DFT results

When magnesium on the indium site (next to 1 P and 3 Sb) in ordered InP<sub>0.5</sub>Sb<sub>0.5</sub> (R3m, #160) (sublattice concentration 1/14) is calculated with GGA-PBEsol, the cell length a is 4.334 Å, the lattice parameter c is 21.81 Å, the doped-site bond distance d<sub>avg</sub>, averaged over the 4 nearest neighbours is 2.668 Å and the relative change in mean atomic volume is -0.980 %. We ran r²SCAN on a neutral cobalt vacancy (site 3 of 4) in rhombohedral Th<sub>2</sub>Co<sub>17</sub> (38-site supercell, μ_Co at the Co-rich limit) and found that its formation energy E<sub>f</sub> is 1.6 eV. When Li<sub>4</sub>SrPb<sub>3</sub>N<sub>4</sub> (I-42m, #121) is calculated with GGA-PBE, the calculated bandgap energy is 0.0 eV. We ran LDA on a neutral carbon vacancy (site 3 of 3) in Si<sub>5</sub>C<sub>3</sub> (P1, #1) (periodic cell with 32 atoms) and found that its DOS near E<sub>F</sub> (about ±0.4 eV) is 0.133 states/eV per atom. We ran PBE+D3(BJ) on a nanosheet of ordered InSe<sub>0.5</sub>S<sub>0.5</sub> (R3m, #160) (number of layers: 1) and found that its avg. NN distance r<sub>NN</sub> is 2.599 Å, its thickness excluding van der Waals radii is 5.289 Å and its cell length a is 3.949 Å. We ran SevenNet-l3i5 (machine-learned potential) on a neutral Ti interstitial in TiSiO4 (F-43m) (24-atom cell, from the pure elements) and found that its formation energy E<sub>f</sub> is 1.7 eV. We ran rev-vdW-DF2 on Sb2SeTe2 (R3m) and found that its cell volume per atom is 31 Å³/atom. In the lab, Sb2SeTe2 (R-3m) shows a volume of 30.32 Å³/atom (302 K, diffraction). We ran HSE06@PBE on a nanosheet of Sb<sub>2</sub>Ge<sub>3</sub>O<sub>9</sub> (P6<sub>3</sub>/m, #176) (number of layers: 1) and found that its valence band maximum below the vacuum level is 7.3 eV. We ran r²SCAN on a (110) slab of triiron aluminide (Fm-3m, #225) (t<sub>film</sub> = 4.0 Å) and found that its WF is 4.8 eV. We ran GGA-PBEsol on MgCdZnO3 (Cm) and found that its polycrystalline shear modulus in the Voigt-Reuss-Hill approximation is 31.29 GPa, its modulus of elasticity (Hill average) is 86.37 GPa, its Poisson's ratio (Hill) is 0.380, its aggregate compressional wave velocity V<sub>P</sub> is 5.538 km/s, its transverse elastic wave velocity in the polycrystal is 2.435 km/s and its Debye temperature from elastic constants is 347.1 K. When Ba<sub>5</sub>SrGaBiO<sub>2</sub> (Pmm2, #25) is calculated with r2SCAN+rVV10 (remark: doubtful: the cell and its end members may not have kept one structure), the enthalpy of mixing ΔH<sub>mix</sub> from the P4/mmm end members Ba<sub>6</sub>GaBiO<sub>2</sub> and Sr<sub>6</sub>GaBiO<sub>2</sub> is 9.202 meV/atom. When Zn3HgTe4 (P-43m) is calculated with RPBE, the Debye temperature from elastic constants is 176.6 K. We ran PET-OMAD-S (machine-learned potential) on In<sub>4</sub>GaP<sub>3</sub>As<sub>2</sub> (P1, #1) and found that its cell volume per atom is 25 Å³/atom. We ran GGA-PBE on a (0001) slab of Hf<sub>3</sub>Sb (P6<sub>3</sub>/mmc, #194) (t<sub>film</sub> = 10.3 Å) and found that its DOS near E<sub>F</sub> (about ±0.2 eV) is 0.759 states/eV per atom. When a (001) slab of zinc metasilicate (C2/m, #12) (t<sub>film</sub> = 11.0 Å) is calculated with GGA-PBEsol, the calculated bandgap energy is 2.9 eV. When a (110) slab of rock-salt lead selenide (Fm-3m, #225) (t<sub>film</sub> = 10.7 Å) is calculated with RPBE, the valence band maximum below the vacuum level is 4.2 eV.